Calculated properties

According to DFT-LDA, a sheet of Cd2HgCl6 has an electron affinity of 5.1 eV. According to HSE06@PBE, a nanosheet of CdBiO2Cl (No. 11) (2-layer stack) has a calculated band gap of 4.1 eV. According to r2SCAN meta-GGA, a neutral Si vacancy in Ru4Pb3Si (R3) (32-atom cell) (remark: doubtful: the moment doesn't fit the electron count, so bands are partly filled on this k-mesh) has a net spin moment of the cell of 1.483 μB and a largest spin moment on one atom of 0.279 μB. At the DFT (PBEsol) level, the (11-20) ordered InP0.5As0.5 surface (No. 160) (t_film = 10.6 Å) shows a surface energy of 0.6 J/m2. According to r2SCAN meta-GGA, the (1 0 0) Cs2PdI6 surface (No. 139) (t_film = 4.6 Å) has a surface energy of 0.1 J/m2. According to PET-MAD-S 1.6 (machine-learned potential), ordered Ga0.5Al0.5Sb0.5As0.5 (No. 24) has a volume of 26 Å³/atom. At the DFT-LDA level, a V_S (q = 0) center in Ti2ZrSSe5 (No. 156) (36-atom supercell, referenced to the pure elements) (remark: doubtful: it includes the strain energy of another functional's geometry) shows a formation energy of 3.9 eV. At the SevenNet-l3i5+D3(BJ) (machine-learned potential) level, a V_Mo (q = 0) center (next to 2 S and 4 Se) in ordered W0.5Mo0.5SSe (No. 6) (24-atom supercell, referenced to the pure elements) shows a formation energy of 4.0 eV. According to MACE-MPA-0 (machine-learned potential), SiGe3O8 (P-4m2) has a formation energy of -2.0 eV/atom. At the r2SCAN meta-GGA level, the (0 0 1) Pt2Mo-type VNi2 surface (t_film = 7.5 Å) shows a density of states within about 0.2 eV of the Fermi level of 1.370 states/eV per atom. At the WC level, the (0 0 1) TiCu2 surface (No. 63) (t_film = 10.9 Å) (remark: doubtful: it includes the strain energy of another functional's geometry) shows a surface energy of 1.8 J/m2. According to DFT (PBE), L12 Pd3Pt (Pm-3m) (remark: doubtful: it includes the strain energy of another functional's geometry) has an energy of mixing from Pt and Pd in the Fm-3m structure of -12.38 meV/atom. At the r2SCAN meta-GGA level, a sheet of SnSiSTe3 (remark: doubtful) shows a work function of 5.0 eV. According to revPBE+D3(BJ), the (11-20) ordered InP0.5Sb0.5 surface (No. 160) (t_film = 8.9 Å) has an ionization potential of 4.8 eV. According to DFT (PBEsol), the (100) surface of HfO2 (Pca21) (5.2 Å film) has an electron affinity of 3.4 eV. In the lab, HfO2 (phase not stated) shows an electron affinity of 2.5 eV. According to DFT (PBE), the (1 1 0) MnFeB8 surface (No. 10) (t_film = 7.5 Å) has a work function of 5.0 eV. At the WC level, PtPd3Ni2Si3 (No. 38) (remark: doubtful: it includes the strain energy of another functional's geometry) shows a formation energy of -0.7 eV/atom. At the DFT (PBEsol) level, rock salt CaTe (No. 225) shows a longitudinal speed of sound in a polycrystal of 4.088 km/s, a transverse speed of sound in a polycrystal of 2.387 km/s and an elastic Debye temperature of 250.2 K. At the PW91 level, the (11-20) ordered PbS0.5Se0.5 surface (No. 166) (t_film = 8.5 Å) shows an ionization potential of 4.7 eV. At the DFT (PBEsol) level, a V_Y (q = 0) center in LaYAl2O6 (No. 44) (40-atom supercell, referenced to the pure elements) shows a formation energy of 12.3 eV. According to MEAM (force field), PtCu4 (R-3m) has a volume of 13 Å³/atom. At the DFT (PBEsol) level, the (10-10) surface of wurtzite ZnO (P63mc) (8.4 Å film) shows an ionization potential of 5.9 eV. In the lab, it shows an ionisation energy of 7.82 eV ((10-10) face). At the PET-OMat-S (machine-learned potential) level, ordered In0.5Ga0.5As (No. 26) shows a volume of 27 Å³/atom. At the r2SCAN meta-GGA level, a neutral Si vacancy in B20 CoSi (P213) (32-atom cell) (remark: doubtful: the moment doesn't fit the electron count, so bands are partly filled on this k-mesh) shows a calculated gap between filled and empty levels of 0.000 eV. According to r2SCAN meta-GGA, the (1 0 0) ThGaSi surface (No. 119) (t_film = 4.2 Å) has a mean distance to the nearest neighbour of 2.625 Å, a distance between the film's outermost nuclei of 2.896 Å and a shortest distance between two atoms of 2.398 Å. At the DFT-LDA level, Ge3Si3N8 (R3) shows a calculated widest gap near the Fermi level of 2.846 eV and a calculated gap between filled and empty levels of 2.846 eV. According to DFT (PBE), a Cd_Au center in LuAu3Al7 (No. 167) (1 out of 12) has a density of states within about 0.4 eV of the Fermi level of 0.179 states/eV per atom. At the HSE03 level, the (0 0 1) ZrOSe surface (No. 198) (t_film = 11.6 Å) shows a calculated smallest direct gap of 2.241 eV. At the PBE+D3(BJ) level, a nanosheet of ZrSnSe4 (No. 10) (3-layer stack) shows a mean distance to the nearest neighbour of 2.694 Å, a height between the outermost atoms of 15.34 Å and a mean spacing of the layers of 6.066 Å. At the r2SCAN meta-GGA level, Li3In (No. 225) shows a density of states within about 0.2 eV of the Fermi level of 0.380 states/eV per atom and a mean Fermi velocity of 8.923 10⁵ m/s. At the PBE+D3(BJ) level, a nanosheet of TaNbMo2O11 (No. 160) (1L) shows a formation energy of -2.3 eV/atom. According to r2SCAN+D3(BJ), ordered SnTe0.5Se1.5 (No. 12) has a density of states within about 0.4 eV of the Fermi level of 0.184 states/eV per atom.